DFT results

Pt2PdTeSe5 (Cm) / HSE06 (remark: doubtful: it relaxed to a cell whose proportions differ from the given one's by over 8%) / formation energy: -0.4 eV per atom
BaCoP2Rh (I-4m2) / PBEsol / formation energy: -0.9 eV per atom
MoO12Y6 (R-3) / LDA (remark: doubtful: it includes the strain energy of another functional's geometry) / formation energy: -3.7 eV per atom
CuFSrTe (P4/nmm) / HSE06 (remark: doubtful: it includes the strain energy of another functional's geometry) / formation energy: -2.1 eV per atom
CrMn2AlB4 (Pmmm) / OFR2 (remark: doubtful: it includes the strain energy of another functional's geometry) / formation energy: -0.4 eV per atom
Li2CdGeSe2Te2 (Fmm2) / SG4 (remark: doubtful: it includes the strain energy of another functional's geometry) / formation energy: -0.5 eV per atom
UAsSb (P4/nmm) / r2SCAN / formation energy: -0.7 eV per atom
CoNiPd2 (P-6m2) / r2SCAN (remark: doubtful: two programs disagree under PBEsol) / formation energy: 0.1 eV per atom
Hf5Mo4Fe (P4/mmm) / PBEsol / formation energy: 0.0 eV per atom
NbRu2 (P6_3/mmc) / SevenNet-l3i5 (machine-learned potential) / formation energy: -0.1 eV per atom
CaCdO4Zn2 (P3m1) / r2SCAN / formation energy: -1.8 eV per atom
Au3NaS2Se2Zr (Cmm2) / PET-MAD-S 1.6+D3(BJ) (machine-learned potential) / formation energy: -0.7 eV per atom
GaO3V (P6_3/mmc) / PBEsol / formation energy: -2.0 eV per atom
AmIO, nanosheet / PBEsol / formation energy: -2.5 eV per atom
Zr3Nb2C4 (C2/m) / MS-B86bl (remark: doubtful: it includes the strain energy of another functional's geometry) / formation energy: -0.8 eV per atom
ordered Y2LiIn0.5Ga0.5 (R-3m) / r2SCAN / formation energy: -0.4 eV per atom
O4PbSr2 (Cmce) / TM / formation energy: -2.1 eV per atom [experimental value: O4PbSr2 (Pbam): formation enthalpy = -1565 kJ/mol (powder, 298.15 K, isoperibol solution calorimetry in 6M HCl)]
Mo2OsTe4 (P-1) / PET-OMat-S (machine-learned potential) / formation energy: -0.2 eV per atom
CdCu2O4Sn (Pmm2) / HSE06 (remark: doubtful: it includes the strain energy of another functional's geometry) / formation energy: -0.8 eV per atom
Al6Ti (C2/m) / PET-OMAD-S (machine-learned potential) / formation energy: -0.1 eV per atom
Co4Sn (R-3m) / LDA / formation energy: 0.5 eV per atom
AsBrCl2Mn3 (Pm) / r2SCAN (remark: doubtful: it includes the strain energy of another functional's geometry) / formation energy: -0.9 eV per atom
S4SiZn2 (I-42d) / HSE06 / formation energy: -0.7 eV per atom
Br6MgSn (R-3) / PBEsol / formation energy: -1.0 eV per atom
La2O2P2PdZn (P-4m2) / MACE-MPA-0 (machine-learned potential) / formation energy: -1.9 eV per atom
B4Fe3Mn (Pmm2) / r2SCAN (remark: doubtful) / formation energy: -0.3 eV per atom
Al4Ir3RhCo2 (Amm2) / r2SCAN (remark: doubtful: it includes the strain energy of another functional's geometry) / formation energy: -0.5 eV per atom
CPd3 (P6_322) / LDA / formation energy: 0.2 eV per atom
Cd2MgSSe2 (Imm2) / SCAN+rVV10 (remark: doubtful: it includes the strain energy of another functional's geometry) / formation energy: -1.0 eV per atom
I6K2Te (I4/m) / WC (remark: doubtful: it includes the strain energy of another functional's geometry) / formation energy: -0.9 eV per atom
Co3CuRu3 (R3m) / MACE-MPA-0 (machine-learned potential) / formation energy: 0.2 eV per atom
CoCuFe3Pd (P3m1) / PET-OMat-S (machine-learned potential) / formation energy: 0.1 eV per atom